PET-MAD-S 1.6+D3(BJ) (machine-learned potential) gives C4H5BrN2O (P-1) an average volume per atom of 11 Å³ per atom. In the lab, it shows a volume of 11.53 Å³/atom (293 K, diffraction).

BLYP predicts that potassium cyanide (KCN) (R3m) (under 20 GPa) has an average volume per atom of 14 Å³ per atom.

DFT-r2SCAN gives Cr3 N1 Pt1 (P-4m2) an average volume per atom of 12 Å³ per atom.

DFT-PBEsol gives In2AlSb3 (Cmmm) an average volume per atom of 26 Å³ per atom.

DFT-PBEsol gives O8 V2 W1 (Cmm2) (+0.5% (001) biaxial strain) an average volume per atom of 13 Å³ per atom.

SCAN+rVV10 predicts that S1 Ta1 Te3 Zr1 (P3m1) (+1.5% (0001) biaxial strain) has an average volume per atom of 27 Å³ per atom.

SOGGA predicts that Cl1 La2 O4 Sm1 (P4/mmm) has an average volume per atom of 18 Å³ per atom.

HSE03 gives Ir8AgAu (P2/m) an average volume per atom of 15 Å³ per atom.

r2SCAN+D3(BJ)-ATM predicts that BaSr2Bi2O6 (I4/mmm) has an average volume per atom of 18 Å³ per atom.

DFT-r2SCAN predicts that Ag2 Cu4 In2 Ni1 (C2/m) has an average volume per atom of 15 Å³ per atom.

DFT-PBEsol gives Ni2Mo3O8 (P63mc) (+2% uniaxial strain along [0001]) (remark: doubtful: a label or description may not fit the structure that was computed) an average volume per atom of 11 Å³ per atom.

WC predicts that Mo1 Nb5 (P-3m1) has an average volume per atom of 17 Å³ per atom.